Calculations on hexagonal barium nickelate (BaNiO3) (P63mc) (uniaxially strained by -1.5% along [11-20]) with r2SCAN meta-GGA (remark: doubtful) yield a theoretical minimum direct band gap of 1.688 eV.
Calculations on rhombohedral Mg3Al2O6 (R3m) (cell parameters taken from Mg3Ga2O6) with DFT-LDA yield a theoretical minimum direct band gap of 3.356 eV.
Experimentally, AlN (F-43m) has a smallest direct gap of 5.93 eV (film, spectroscopic ellipsometry). Calculations on rock-salt aluminum nitride with HISS yield a theoretical minimum direct band gap of 8.421 eV.
Calculations on rhombohedral NaAsTe2 (R-3m) with r2SCAN meta-GGA yield a theoretical minimum direct band gap of 1.313 eV.
Calculations on tetragonal Ag2CdGeSe4 (I-42m) (cell parameters taken from Ag2CdSnSe4) with HSE06 hybrid DFT yield a theoretical minimum direct band gap of 0.771 eV.
Calculations on rhombohedral sodium lutetium sulfide (NaLuS2) (R-3m) with DFT (PBEsol) yield a theoretical minimum direct band gap of 3.070 eV.
With DFT (PBEsol), we obtain for monoclinic calcium metavanadate (CaV2O6) (C2/m) a theoretical minimum direct band gap of 2.874 eV.
Calculations on ScAg3As2O8 (C2/m) (+2% uniaxial strain along [010]) with B3PW91 yield a theoretical minimum direct band gap of 3.126 eV.
Calculations on tetragonal MgB2GeN4 (I-42m) (under uniaxial strain of +2.4% in the [100] direction, other dimensions fixed) with HSE06 hybrid DFT yield a theoretical minimum direct band gap of 4.352 eV.
Calculations on tetragonal Rb2CdF4 (I4/mmm) with DFT-LDA yield a theoretical minimum direct band gap of 4.855 eV.
With r2SCAN meta-GGA, we obtain for cubic TiPtSi (F-43m) (biaxial ε∥ = +3%, (110) plane) a theoretical minimum direct band gap of 1.615 eV.
Experimentally, Cu2O (Pn-3m) has a band gap of 2.17 eV (cubic, 298 K). With GLLB-SC, we obtain for cuprite (cuprous oxide) a theoretical minimum direct band gap of 1.087 eV.